First-principles data

## Bi2PtSnO6 (space group R-3)
PBE results
remark: doubtful: it relaxed to a cell whose proportions differ from the given one's by over 8%; without LO-TO splitting
highest phonon wavenumber at q = 0 (without LO–TO splitting): 510 cm⁻¹

## W2GeSi3 (space group Cm)
PET-MAD-S 1.6 (machine-learned potential) results
remark: without LO-TO splitting
highest phonon wavenumber at q = 0 (without LO–TO splitting): 423 cm⁻¹

## HfNb2VO8 (space group Cmmm)
SevenNet-l3i5 (machine-learned potential) results
remark: without LO-TO splitting
highest phonon wavenumber at q = 0 (without LO–TO splitting): 729 cm⁻¹

## B2 AuCd
revPBE results
remark: without LO-TO splitting
highest phonon wavenumber at q = 0 (without LO–TO splitting): 120 cm⁻¹

## InAlPSb (space group R3m)
MACE-MPA-0 (machine-learned potential) results
remark: without LO-TO splitting
highest phonon wavenumber at q = 0 (without LO–TO splitting): 410 cm⁻¹

## NiAs-type TiS, uniaxially strained by -1.5% along [11-20]
SevenNet-0 (machine-learned potential) results
remark: without LO-TO splitting
highest phonon wavenumber at q = 0 (without LO–TO splitting): 396 cm⁻¹

## InGaPAs (space group R3m), (0001) biaxial strain, ε = -1.2%
GFN1-xTB (tight binding) results
remark: without LO-TO splitting
highest phonon wavenumber at q = 0 (without LO–TO splitting): 321 cm⁻¹

## MgTiAgTl (space group F-43m), with the lattice vectors of MgHfAgTl
PBE results
remark: without LO-TO splitting
highest phonon wavenumber at q = 0 (without LO–TO splitting): 185 cm⁻¹

## TaSi (space group Cmmm)
PBEsol results
remark: without LO-TO splitting
highest phonon wavenumber at q = 0 (without LO–TO splitting): 397 cm⁻¹

## HfS2, nanosheet
PET-MAD-S 1.6 (machine-learned potential) results
remark: without LO-TO splitting
highest phonon wavenumber at q = 0 (without LO–TO splitting): 317 cm⁻¹

## HgZnSe2 (space group P3m1)
PET-OMat-S (machine-learned potential) results
remark: without LO-TO splitting
highest phonon wavenumber at q = 0 (without LO–TO splitting): 194 cm⁻¹

## Ba2SrPbO (space group P4/mmm), (001) biaxial strain, ε = +1.2%
PBE results
remark: without LO-TO splitting
highest phonon wavenumber at q = 0 (without LO–TO splitting): 178 cm⁻¹

## HfW3Mo2N6 (space group C2/m)
SevenNet-0 (machine-learned potential) results
remark: without LO-TO splitting
highest phonon wavenumber at q = 0 (without LO–TO splitting): 774 cm⁻¹

## cubic ZnSe, with the lattice vectors of MnSe
MACE-MPA-0 (machine-learned potential) results
remark: without LO-TO splitting
highest phonon wavenumber at q = 0 (without LO–TO splitting): 151 cm⁻¹
experiment: unstrained ZnSe (zincblende, F-43m): highest zone-centre phonon = 207 cm⁻¹ (Raman scattering)

## Cu2ZnTiS4 (space group I-4)
PBE results
remark: without LO-TO splitting
highest phonon wavenumber at q = 0 (without LO–TO splitting): 389 cm⁻¹

## CoInSn2 (space group P-6m2)
MACE-MPA-0 (machine-learned potential) results
remark: without LO-TO splitting
highest phonon wavenumber at q = 0 (without LO–TO splitting): 190 cm⁻¹

## half-Heusler MgCuBi (space group F-43m), +2.25% biaxial strain in the (110) plane, other dimensions held
PBEsol results
remark: without LO-TO splitting
highest phonon wavenumber at q = 0 (without LO–TO splitting): 183 cm⁻¹

## MgSiN2 (space group P3m1)
PBEsol results
remark: without LO-TO splitting
highest phonon wavenumber at q = 0 (without LO–TO splitting): 1039 cm⁻¹
experiment: MgSiN2 (wurtzite-derived orthorhombic, Pna21): highest zone-centre phonon = 1026 cm⁻¹ (powder, Raman)

## cubic perovskite SrTiO3, under +2.25% shear between [110] and [001]
PBEsol results
remark: without LO-TO splitting
highest phonon wavenumber at q = 0 (without LO–TO splitting): 543 cm⁻¹
experiment: unstrained SrTiO3 (cubic perovskite, Pm-3m): highest zone-centre phonon = 546.1 cm⁻¹ (single crystal, 300 K, FTIR reflectivity)

## L12 ScAl3 (space group Pm-3m), +1.5% biaxial strain in the (001) plane
LDA results
remark: without LO-TO splitting
highest phonon wavenumber at q = 0 (without LO–TO splitting): 337 cm⁻¹

## B3NPAs (space group Cm)
MACE-MPA-0 (machine-learned potential) results
remark: without LO-TO splitting
highest phonon wavenumber at q = 0 (without LO–TO splitting): 814 cm⁻¹

## RbLaBi (space group I4/mmm)
MACE-MPA-0 (machine-learned potential) results
remark: without LO-TO splitting
highest phonon wavenumber at q = 0 (without LO–TO splitting): 102 cm⁻¹

## CuGaS2 (space group P3m1)
MACE-MPA-0 (machine-learned potential) results
remark: without LO-TO splitting
highest phonon wavenumber at q = 0 (without LO–TO splitting): 353 cm⁻¹
experiment: CuGaS2 (chalcopyrite, I-42d): highest zone-centre phonon = 372 cm⁻¹ (Raman spectroscopy)

## TiPt2NiSi4 (space group Pm)
PET-OMat-S (machine-learned potential) results
remark: without LO-TO splitting
highest phonon wavenumber at q = 0 (without LO–TO splitting): 401 cm⁻¹